Within HSE, barium dicarbide (C2/m, no. 12) (lattice parameters set to CaC2 values) (remark: doubtful: a control may not isolate what it is meant to, or may not be quite as described; without LO-TO splitting) is found to have a highest-frequency Γ mode without LO–TO splitting of 2032 1/cm. Measurements on unstrained BaC2 (I4/mmm) find a highest zone-centre phonon of 1833 cm⁻¹ (Raman).
Y3TaSe7 (Cmcm, no. 63) was studied in MACE-MPA-0 (machine-learned potential) (remark: without LO-TO splitting), where its highest-frequency Γ mode without LO–TO splitting equals 242 1/cm.
Ga2Al3P3Sb2 (R3m, no. 160) was studied in PET-OMAD-S (machine-learned potential) (remark: without LO-TO splitting), where its highest-frequency Γ mode without LO–TO splitting equals 429 1/cm.
Within MACE-MPA-0 (machine-learned potential), CaSn2Te3 (P-3m1, no. 164) (remark: without LO-TO splitting) is found to have a highest-frequency Γ mode without LO–TO splitting of 179 1/cm.